Calculations on Co2P2O7 (space group C2/m) with r2SCAN (remark: doubtful) yield a V/N of 11 A^3/atom. Experiment gives it a volume of 11.36 Å³/atom (298 K, diffraction).
Calculations on SrAu₃Ga₂ (space group P6/mmm) with PBEsol+D3(BJ) (remark: doubtful) yield a DOS within ~0.4 eV of E_F of 0.436 states/eV per atom.
With PBEsol, we obtain for a PbSnSe₂(112̄0) slab (space group R3̄m) (8.5 Å film) an E_vac − E_CBM of 3.8 eV.
Calculations on an Y₂Sc₂AlN₅(100) slab (space group C2/m) (14.1 Å film) with WC yield a valence band maximum below the vacuum level of 2.4 eV.